Computed values

At the GGA-PBE level, SrSnSi2 [P4/mmm] (at 0.5 GPa) shows a volume per atom of 22.9 Å³ per atom.
According to GGA-PBEsol, ordered CdS0.5Se0.5 [P3m1] has a volume per atom of 26.5 Å³ per atom.
At the HSE level, ordered Mg0.75Cd0.25F2 [C2/m] (fixed Mg3ZnF8 cell) shows a calculated Eg^dir of 7.777 eV.
According to r²SCAN, Mg2HgZn3S6 [P3m1] has a volume per atom of 21.6 Å³ per atom.
At the rVV10 level, CaCu5-type LaCo5 [P6/mmm] (+2% biaxial strain in the (0001) plane) shows a density of states N(E) averaged over approximately EF ± 0.2 eV of 1.680 states/eV per atom, a spin polarization near EF of -77.96 % and a maximum spin magnetic moment on a single atom of 1.499 Bohr magnetons. Measurements on unstrained LaCo5 (P6/mmm) find an ordered moment of 1.76 μB (for Co, 293 K, time-of-flight neutron powder diffraction).
According to HSE06@PBE, β-Ge3N4 (uniaxial strain ε = +1% along [1-100]) has a calculated band gap of 3.58 eV.
According to GGA-PBE, ordered Sr0.5Ca0.5CuSe2 [P4/mmm] has a volume per atom of 24.5 Å³ per atom.
According to vdW-DF2, YRuBi [F-43m] has a calculated band gap of 0.00 eV.
At the r²SCAN level, β-Fe2PO5 [I41/amd] (uniaxial strain ε = -0.5% along [110]) shows a magnetic moment per atom of 0.00 Bohr magnetons per atom.
At the r2SCAN+D3(BJ) level, ordered TiReS0.5Se3.5 [P3m1] shows a density of states N(E) averaged over approximately EF ± 0.4 eV of 0.617 states/eV per atom.
At the Stillinger-Weber (force field) level, Zn7S4Se3 [R3m] (+1.2% (0001) biaxial strain) shows an energy difference ΔE with respect to the unstrained lattice of 2.491 meV/atom and a ⟨σ∥⟩ (tension positive) of 1.571 GPa.
According to HSE06@PBE, a two-dimensional structure of ordered GeS0.5Se0.5 has a calculated band gap of 1.92 eV.
At the LAK level, Hf2TiCN2 [Imm2] shows a calculated band gap of 0.00 eV.
According to GGA-PBE, In2PN [P4/mmm] has an E_form of 0.44 eV per atom.
According to GGA-PBEsol, H2CdSiO4 [Pm] has a hole effective mass (harmonic mean over directions) of 1.264 mₑ.
At the GGA-PBE level, Mn3IrN [P-4m2] (uniaxial strain ε = -0.8% along [100]) shows a magnetic moment per atom of 0.00 Bohr magnetons per atom.
At the GGA-PBEsol level, K2CuLaCl6 [Fm-3m] (at 4 GPa) shows a volume per atom of 25.4 Å³ per atom.
According to PBE+D3(BJ), a two-dimensional structure of ordered SnS0.5Se1.5 has an average nearest-neighbor distance ⟨dNN⟩ of 2.661 Å, a z_max − z_min of the atomic positions of 9.100 Å, a lattice parameter along the a axis of 3.787 Å, a b lattice parameter of 6.552 Å and an average nearest-neighbor distance at the 6-coordinate Sn site of 2.690 Å.
At the GGA-PBEsol level, VWC2 [P-6m2] (+2.25% shear deformation between [1-100] and [0001]) shows a D(EF) of 0.531 states/eV per atom, a mean Fermi velocity ⟨vF⟩ of 4.726 10⁵ m/s, an energy difference ΔE with respect to the unstrained lattice of 2.353 meV/atom and a stress in shear of 2.976 GPa.
According to LDA, HgZn5S6 [Pm] (fixed HgZn5Se6 cell) has a hole effective mass (harmonic mean over directions) of 0.298 mₑ.
At the GGA-PBEsol level, anti-Ruddlesden-Popper Sr4Sb2O [I4/mmm] shows a calculated band gap of 0.86 eV.
At the GGA-PBEsol level, Mn3NiN [P4/mmm] (uniaxial strain ε = -0.5% along [110]) (remark: doubtful) shows a uniaxial stress (+ tensile, − compressive) of -1.704 GPa.
At the GGA-PBE level, Cd4Hg2S5Te [P3m1] shows an E_form of -0.46 eV per atom.
At the PBE+D3(BJ) level, MoSeTe [R3m] shows a calculated Eg^dir of 1.306 eV.
At the rSCAN level, Fe4CoNi [Pm] shows a density of states N(E) averaged over approximately EF ± 0.2 eV of 0.611 states/eV per atom, a spin polarization near EF of -58.18 % and a maximum spin magnetic moment on a single atom of 2.783 Bohr magnetons.
At the PET-OMat-S (machine-learned potential) level, BN [P-6m2] (relaxed from the WC structure type) (remark: doubtful: it includes the strain energy of another functional's geometry) shows an E_form of 1.26 eV per atom. When BN (hexagonal, P63/mmc) is measured, the formation enthalpy is -254.4 kJ/mol (298 K).
At the GGA-PBEsol level, BaPbTi2O6 [Pmm2] (remark: without LO-TO splitting) shows a highest-frequency Γ mode without LO–TO splitting of 761 cm⁻¹.
According to GW (G₀W₀@PBE), ordered In0.5Ga0.5Se [R3m] has a calculated Eg^dir of 1.109 eV.
According to HSE06@PBE, ordered RuGe0.75Si0.25 [R3] (-1% (0001) biaxial strain) (remark: doubtful: the step to a band edge, which was taken from another method's bands, may not hold here) has a calculated Eg^dir of 0.362 eV.
According to GGA-PBEsol, diaspore (HAlO2) [Pnma] has a volume per atom of 7.3 Å³ per atom. Measurements on HAlO2 (Pnma) find a volume of 7.38 Å³/atom (diffraction).
At the PBE+D3(BJ) level, SbBr3 [C2/m] (uniaxial strain ε = -2.4% along [100]) shows a longest Sb–X distance (X = first-shell neighbor) of 2.832 Å and an average strain perpendicular to the loading direction of 0.697 %.
At the GGA-PBEsol level, stannite Cu2ZnSnSe4 (at 4 GPa) shows a volume per atom of 21.5 Å³ per atom. When Cu2ZnSnSe4 (I-42m) at ambient pressure is measured, the volume is 22.93 Å³/atom (diffraction).